PET-OMat-S (machine-learned potential) run on rhombohedral AlGa4P5 (R3m) finished: energy of formation = -0.46 eV per atom
WC run on wurtzite gallium monoarsenide (P63mc) (remark: doubtful: it includes the strain energy of another functional's geometry) finished: energy of formation = -0.32 eV per atom [experimental value: GaAs (F-43m): formation enthalpy -0.368 eV/atom (298 K)]
DFT-LDA run on CoNi2Si6 (P-3m1) (remark: doubtful: it includes the strain energy of another functional's geometry) finished: energy of formation = -0.45 eV per atom
DFT (PBE) run on hexagonal CuSc3S3Te2 (P-62m) finished: volume = 33.2 Å³ per atom
DFT (PBEsol) run on tetragonal TiZrSr2O6(100) surface (I4/m), 11.2 Å film finished: surface energy = 1.11 J/m²
r2SCAN meta-GGA run on YVO4 (I41/amd) finished: volume = 13.4 Å³ per atom [experimental value: volume 13.28 Å³/atom (diffraction)]
DFT-LDA run on tetragonal TiHfN2 (P4/mmm) (remark: doubtful: it includes the strain energy of another functional's geometry) finished: energy of formation = -2.38 eV per atom
PBEsol+D3(BJ) run on Ga2TeSe (P3m1) finished: volume = 25.6 Å³ per atom
PBE+D3(BJ) run on trigonal Mo4S5Se3 (P3m1), Bi_S defect (site 5 of 5), 1 in 15 finished: lattice constant a = 3.203 Å, lattice constant c = 25.02 Å, mean distance from the doped site to its 3 nearest neighbours = 2.887 Å, change in volume per atom = 1.923 %
DFT (PBEsol) run on RuCuAl (F-43m), Cd substituting for Al, 1 in 8 finished: substitution energy = 1.41 eV
DFT (PBEsol) run on orthorhombic Pb3S2Se(001) surface (Immm), 12.7 Å film finished: electron affinity = 3.58 eV
PBE+D3(BJ) run on As2Sb2Se2STe3 (P-1) finished: mean distance from Se to its 3 nearest neighbours = 2.733 Å